Sc2S3 (space group Fddd), (010) surface, 10.3 Å film by r²SCAN+rVV10 => EA 4.37 eV
TlPtAsO6(11-20) (space group P312, no. 149), 7.6 Å film by DFT-LDA => EA 6.74 eV
HgZn3S3Se(11-20) (space group R3m, no. 160), 7.8 Å film by DFT (PBEsol) => EA 4.20 eV
In2AlN3(100) (space group I-4m2, no. 119), 8.4 Å film by HSE12 => EA 4.07 eV
zirconium diselenide (space group R-3m, no. 166), two-dimensional (2D) nanosheet, 2 layers by r²SCAN+D3(BJ)-ATM => EA 5.23 eV [observed: ZrSe2 (P-3m1): electron affinity = 5.02 eV ((001) face, photoemission threshold minus known band gap)]
zirconium monotelluride, V(Te)⁰ in a sheet, 36-atom cell by HSE06 hybrid DFT (remark: doubtful) => EA 3.74 eV
Ga2Al2PSb3 (space group Cm), (010) surface, 10.5 Å film by TASK => EA 3.82 eV
Mo5Se8Te2 (space group Cm, no. 8), two-dimensional (2D) nanosheet, 2 layers by r2SCAN meta-GGA => EA 3.92 eV
InGa4P4As(11-20) (space group R3m, no. 160), 7.9 Å film by HSE06 hybrid DFT => EA 3.81 eV
barium oxide(10-10) (space group P63/mmc, no. 194), 11.7 Å film by HSE06 hybrid DFT => EA 0.86 eV [observed: BaO (Fm-3m): electron affinity = 1 eV (single crystal, approximate value, optical)]
Cd2HgS2Te(100) (space group Imm2, no. 44), 12.9 Å film by MGGAC => EA 4.11 eV
Sc2CSe (space group R3m), (11-20) surface, 5.6 Å film by DFT-LDA => EA 2.66 eV
CaMnCl4, Al(Mn) in a sheet, 1 in 6 by DFT (PBEsol) => EA 3.92 eV
MgBeSe2 (space group P3m1), (11-20) surface, 11.6 Å film by DFT (PBEsol) => EA 2.90 eV
Li4OBr2(100) (space group I4/mmm, no. 139), 7.8 Å film by WC => EA 1.75 eV
Ag2TeS3(010) (space group Cc, no. 9), 17.0 Å film by HISS+SOC => EA 3.33 eV
In3Ga2Sb5(100) (space group I-4m2, no. 119), 6.7 Å film by optPBE-vdW => EA 4.60 eV
ZnIn4P4S(11-20) (space group R3m, no. 160), 8.2 Å film by HSE06 hybrid DFT => EA 3.70 eV
CsRbAuCl (space group R3m), (11-20) surface, 9.6 Å film by HSE06 hybrid DFT => EA 1.54 eV
CdI2-type VBr2 (space group P-3m1), sheet, 4 layers by HISS (remark: not the ground state) => EA 2.18 eV
Cs5HF4(110) (space group I4/m, no. 87), 13.4 Å film by HSE12s => EA 0.53 eV
aluminum nitride(110) (space group P42/mnm, no. 136), 5.6 Å film by r2SCAN meta-GGA => EA 3.94 eV [observed: AlN (wurtzite, P63mc): electron affinity = 1.9 eV (298 K)]
In2AlAs3(110) (space group C2221, no. 20), 5.6 Å film by r2SCAN meta-GGA (remark: doubtful: the cells may differ in a second way, such as a distortion that only some of them made, so their differences needn't come from the stated change) => EA 3.87 eV
chalcopyrite CdSnSb2(110), 13.8 Å film by DFT (PBEsol) => EA 4.39 eV